Simulation summary

When orthorhombic intermetallic InAu2Bi (space group Amm2) is calculated with WC (remark: doubtful: it includes the strain energy of another functional's geometry), the E_f is -0.14 eV/atom. Experiment gives ZrPt (Pm-3m) a volume of 18.13 Å³/atom (diffraction). When orthorhombic intermetallic ZrPt (space group Cmcm) is calculated with GGA-PBEsol, the volume is 18.7 Å³ per atom. We ran mBEEF on tetragonal Zr2CN (space group P4/mmm) (periodic 1/1 multilayer) and found that its volume is 12.4 Å³ per atom. When MnRuAs4 (space group P2/m) is calculated with HSE, the N(E) within ~0.4 eV of EF is 0.201 states/eV per atom, the spin polarisation near the Fermi level is -35.32 % and the largest local spin magnetic moment μ_spin is 3.177 μ_B. We ran r²SCAN on monoclinic In4SbAs2P (space group Pm) (periodic 2/2 multilayer) and found that its mean Sb–neighbor distance (4 nearest neighbors) is 2.778 Å and its mean P–neighbor distance (4 nearest neighbors) is 2.604 Å. We ran r2SCAN+D3(BJ) on monoclinic magnesium cadmium scandium nitride (MgCdScN) (space group P2/m) (periodic 3/3 multilayer) and found that its E_f is -0.06 eV/atom. When orthorhombic SnSiO4 (space group Cmmm) is calculated with WC, the volume is 9.9 Å³ per atom. We ran r2SCAN+D3(BJ) on ZrSnS2Te2 (space group Cm) and found that its volume is 27.9 Å³ per atom. When a sheet of SnAt2 (two layers, parallel, At over At) is calculated with LDA, the calculated minimum direct energy gap is 1.618 eV. We ran vdW-DF-cx on YRhIn2 (space group Cmcm) (remark: doubtful: it includes the strain energy of another functional's geometry) and found that its E_f is -0.62 eV/atom. When monoclinic rubidium aluminum arsenide (RbAlAs) (space group C2/m) is calculated with HSE, the calculated Eg is 0.97 eV. We ran PBEsol+DMFT on Mn2FePb3 (space group Cmmm) and found that its maximum PM-phase persistent d-shell moment is 2.913 μ_B and its maximum short-time (τ = 0) d-shell moment is 3.208 μ_B. When tetragonal intermetallic CoIrAl2 (space group P4/mmm) (periodic 3/3 multilayer) is calculated with MACE-MPA-0 (machine-learned potential), the volume is 12.7 Å³ per atom. We ran AM05 on tetragonal intermetallic Cr8InGa (space group P4/m) (periodic 1/1 multilayer) (remark: not the ground state; doubtful: it includes the strain energy of another functional's geometry) and found that its E_f is 0.15 eV/atom. We ran r²SCAN on hexagonal scandium niobium nitride (ScNbN2) (space group P63/mmc) and found that its volume is 10.8 Å³ per atom. We ran HSE on orthorhombic CuInSeS (space group Pmm2) (periodic 1/1 multilayer) and found that its volume is 23.1 Å³ per atom. When monoclinic intermetallic Pd3Pt3Cu4 (space group P2/c) (periodic 2/2 multilayer) is calculated with r2SCAN+D3(BJ)-ATM, the N(E) within ~0.4 eV of EF is 0.777 states/eV per atom. When cubic intermetallic NiAl2 (space group Fm-3m) is calculated with GGA-PBEsol, the N(E) within ~0.4 eV of EF is 0.433 states/eV per atom, the G_VRH is 55.25 GPa, the VRH Young's modulus is 143.8 GPa, the elastic constant C11 is 197.9 GPa, the elastic constant C12 is 81.43 GPa and the elastic constant C44 is 53.34 GPa. We ran r2SCAN+D3(BJ) on monoclinic CuAuS2F2 (space group P2/m) (periodic 1/1 multilayer) and found that its mean Au–neighbor distance (3 nearest neighbors) is 2.297 Å. When α-Ti (space group P63/mmc) is calculated with r2SCAN+rVV10, the N(E) within ~0.4 eV of EF is 1.121 states/eV per atom. In the lab, Cu3AsSe4 (I-42m) shows a formation enthalpy of -146.3 kJ/mol (powder, 298 K, EMF). When cubic Cu3AsSe4 (space group P-43m) is calculated with MACE-MPA-0 (machine-learned potential), the E_f is -0.15 eV/atom. We ran SevenNet-0 (machine-learned potential) on monoclinic ruthenium bismuth antimonide (Ru2BiSb) (space group P21/c) (periodic 2/2 multilayer) and found that its E_f is 0.02 eV/atom. We ran HSE on triclinic CoIrNiPtCu6 (space group P1) (periodic 2/2 multilayer) and found that its net magnetization is 0.35 μ_B/atom. We ran PBEsol+DMFT on Zn2CrWN4 (space group P3m1) (2 + 2 superlattice) and found that its maximum PM-phase persistent d-shell moment is 0.189 μ_B, its maximum short-time (τ = 0) d-shell moment is 1.889 μ_B and its quasi-particle mass in units of the bare band mass is 1.400.